Within r2SCAN with HSE06's shift, a-In$_{17}$Sb$_9$S$_{74}$ (at.%) is found to have a computed E$_g$ (Tauc) of 2.098 eV and a n(1550 nm) of 2.355.

The 197Au Mössbauer spectrum of MoPd2Au (R-3m) was studied in DFT (r2SCAN), where its Au Mössbauer ΔE$_Q$ equals 1.41 mm/s, its principal component of the electric field gradient at the gold site equals 13.3 ×10²¹ V/m² and its quadrupole asymmetry parameter for gold equals 0.00.

Within r2SCAN+rVV10, CoPt2Te6 (P-31m) is found to have a principal component of the electric field gradient at the platinum site of 7.89 ×10²¹ V/m² and a quadrupole asymmetry parameter for platinum of 0.00.

Within r2SCAN+rVV10 with HSE06 band edges, Bi$_2$Al$_4$O$_9$(010) [Pbam]/Cu$_3$NbS$_4$(110) [P$\bar{4}$3m] (remark: this method missed its lab check) is found to have a conduction band offset E$_c$(Bi$_2$Al$_4$O$_9$) − E$_c$(Cu$_3$NbS$_4$) of -0.37 eV.

Within revTPSS, OsSb2 (Pnnm) is found to have a mean atomic volume of 21 Å3/atom. Experiment gives it a volume of 21.26 Å³/atom (diffraction).

Within DFT (r2SCAN), tetragonal Sc$_5$Co$_2$PdIn$_2$ (P4/mbm, no. 127) is found to have an energy by which the best altermagnetic configuration is favored over the best non-altermagnetic one of 0.6 meV per magnetic atom.

Within r2SCAN shifted to the HSE06 gap, LiSr3TcO6 (R-3c) is found to have a refractive index n (λ = 589 nm) of 1.18.

Within DFT (r2SCAN), monoclinic ordered Cd$_{0.5}$Zn$_{0.5}$S (Cm, no. 8) is found to have a root-mean-square displacement of Cd along one axis at 0 K of 0.045 Å, a root-mean-square displacement of Zn along one axis at 0 K of 0.049 Å and a root-mean-square displacement of S along one axis at 0 K of 0.051 Å.

Electrons in Ag4P2S7 (C2/c) was studied in r2SCAN with spin–orbit coupling, where its largest ratio of power factor to scattering time at 600 K equals 16 ×10¹⁰ W/(m K² s) and its largest ratio of power factor to scattering time at 900 K equals 23 ×10¹⁰ W/(m K² s).

Within DFT (r2SCAN), tetragonal LaIrPdGe$_2$ (P4/nmm, no. 129) is found to have a principal component of the electric field gradient at the iridium site of -0.02 ×10²¹ V/m².

Within hybrid DFT (HSE06), an interstitial H atom in arsenopyrite-type RhP$_2$ (P2$_1$/c, no. 14) (remark: further charges may be stable) is found to have a transition level ε(+/-) measured from the VBM of 0.48 eV and a transition level ε(+/-) measured down from the CBM of 0.34 eV.

Within DFT (r2SCAN), the Mössbauer hyperfine parameters of 197Au in monoclinic Pt$_4$AuP (C2/c, no. 15) is found to have an Au Mössbauer ΔE$_Q$ of -0.72 mm/s, a principal component of the electric field gradient at the gold site of -5.97 ×10²¹ V/m² and a quadrupole asymmetry parameter for gold of 0.92.

Within r2SCAN with spin–orbit coupling, orthorhombic Co$_3$Ir (Pmmn, no. 59) is found to have an Ir orbital moment for magnetization along the a axis of 0.107 Bohr magnetons and an Ir orbital magnetic moment (spin quantization axis along b) of 0.102 Bohr magnetons.

Within r2SCAN+rVV10 with HSE06 band edges, Sb on W's site in 2H-WS2 (P63/mmc) (remark: further charges may be stable) is found to have a transition level ε(0/-) measured from the VBM of 0.34 eV, a transition level ε(0/-) measured down from the CBM of 1.23 eV, a transition level ε(-/2-) measured from the VBM of 1.49 eV and a transition level ε(-/2-) measured down from the CBM of 0.09 eV.

Within r2SCAN+rVV10, the 197Au Mössbauer spectrum of BaAu2SnTe4 (I222) is found to have an Au Mössbauer ΔE$_Q$ of -3.95 mm/s, a principal component of the electric field gradient at the gold site of -37.1 ×10²¹ V/m² and a quadrupole asymmetry parameter for gold of 0.17.

tetragonal La$_2$TaIr$_3$Si$_4$ (P$\bar{4}$m2, no. 115) was studied in DFT (r2SCAN), where its principal component of the electric field gradient at the tantalum site equals 10.7 ×10²¹ V/m².

Within HSE06 with spin–orbit coupling, conduction electrons in L21 Ru$_2$TiGe is found to have a thermoelectric power at 300 K and a carrier density of 1e+18 cm⁻³ of -506 μV K⁻¹, a thermoelectric power at 300 K and a carrier density of 1e+19 cm⁻³ of -311 μV K⁻¹, a thermoelectric power at 300 K and a carrier density of 1e+20 cm⁻³ of -149 μV K⁻¹ and a thermoelectric power at 300 K and a carrier density of 1e+21 cm⁻³ of -118 μV K⁻¹.

A substitutional F impurity at the O site in cubic Ba$_2$GaNbO$_6$ (Fm$\bar{3}$m, no. 225) was studied in r2SCAN with HSE06 band edges (remark: further charges may be stable), where its transition level ε(+/0) measured down from the CBM equals 0.80 eV.

Y6PtS5 (C2/m) was studied in DFT (r2SCAN), where its lowest plasmon energy ħω_pl equals 12.75 eV and its bandwidth of hyperbolic dispersion equals 0.00 eV.

Within r2SCAN+rVV10, monoclinic Ba$_6$RhO$_2$ (C2/m, no. 12) is found to have an ω$_p$ of 1.18 eV, a root-mean-square Fermi velocity of 2.24 ×10⁵ m/s, a product of resistivity and mean free path of 94.0 ×10⁻¹⁶ Ω m², a lowest free-carrier plasma energy of 0.34 eV, a max. plasma freq. of 1.71 eV and a product of resistivity and electron mean free path along the most favourable axis of 52.0 ×10⁻¹⁶ Ω m².

Within r2SCAN with spin–orbit coupling, tetragonal CoNi$_2$PtN (P4/mmm, no. 123) is found to have a magnetocrystalline anisotropy K of 2.80 MJ/m³, an E$_{MCA}$ of 0.32 meV per magnetic atom, a μ₀H_K of 10 T, a magnetic hardness parameter of 2.71 and a theoretical limit of the magnetic energy product (BH)_max of 95 kJ/m³.

tetragonal NaCuC$_2$ (P4/mmm, no. 123) (T/K = 300) was studied in DFT (r2SCAN), where its lattice contribution to the thermal conductivity parallel to a equals 3.0 W m-1 K-1, its lattice thermal conductivity along the b axis equals 3.0 W m-1 K-1 and its lattice thermal conductivity along the c axis equals 44 W m-1 K-1.

Within DFT (r2SCAN), the Mössbauer hyperfine parameters of 189Os in monoclinic NaCa$_2$OsO$_6$ (P2$_1$/c, no. 14) is found to have an eQV_zz(Os) of 14.10 mm/s, a principal component of the electric field gradient at the osmium site of 19.8 ×10²¹ V/m² and a quadrupole asymmetry parameter for osmium of 0.32.

Conduction electrons in orthorhombic YAsTe (Pnma, no. 62) was studied in HSE06 with spin–orbit coupling, where its largest ratio of power factor to scattering time at 300 K equals 7.5 ×10¹⁰ W/(m K² s), its largest ratio of power factor to scattering time at 600 K equals 21 ×10¹⁰ W/(m K² s) and its largest ratio of power factor to scattering time at 900 K equals 38 ×10¹⁰ W/(m K² s).